According to DD-r2SCANH with spin-orbit coupling, cubic ordered Mg0.25Cd0.75O (No. 215) has a theoretical E_gap of 2.40 eV.
According to r²SCAN, tetragonal As32Be15InSi16 (No. 82) has a mean atomic volume of 19.2 Å3/atom.
According to r²SCAN, trigonal Ga2Ni4Ti3 (No. 164) has a heat of formation of -0.50 eV/atom.
At the r²SCAN level, L12 Pd3V shows a formation energy E_f of the most favorable swap defect between two different elements of 0.28 eV.
According to HSE06 without dispersion (on r2SCAN+D4's structures), Ta2Se (P4/nmm) (scheme: MBD-FI, parts: layers) has an exfoliation energy (HSE06, no vdW correction) of 1.7 meV/Å².
At the the study of a defect in HSE06 (on r2SCAN+rVV10's structures) level, a N dopant on an O site (NO) in tetragonal Li6O4Zn (No. 137) shows a depth of the defect donor level from the conduction band edge (HSE06 hybrid functional) of 4.68 eV, a HSE06 acceptor ionisation energy of the defect, measured from the top of the valence band of 2.63 eV and a depth of the deepest CTL from the closest band edge (HSE06 hybrid functional) of 2.63 eV.
At the the study of a defect (r2SCAN+rVV10, against HSE06's band edges) level, a Tl dopant on a Ga site (TlGa) in tetragonal AgGaMg2Te4 (No. 121) shows a defect formation energy at mid-gap under the most favorable growth conditions of 0.54 eV.
According to r2SCAN+rVV10, rhombohedral F6PdSn (01-12) (No. 148) has a semilocal electron affinity χ = E_vac − EC of 6.35 eV and an ionisation potential from a semi-local functional of 8.80 eV.
At the GGA-PBEsol level, hexagonal Ho5Tl4 (30-34) (No. 193) shows a surface energy of 1.11 J m⁻².
According to r²SCAN, triclinic Mg6Ni (100) (No. 2) (no spin) has a work function φ of 3.58 eV.
At the r²SCAN level, cubic RhTcZr2 (No. 225) shows a density of 9.06 g/cc, an energy relative to competing phases of 27 meV per atom, a crystal binding energy relative to isolated atoms of 6.47 eV/atom and a D(EF) of 0.46 per eV per atom.
At the r2SCAN+rVV10 level, chalcopyrite MgP2Si shows a mean atomic volume of 20.7 Å3/atom. Measurements on MgP2Si (I-42d) find a volume of 20.65 Å³/atom (diffraction).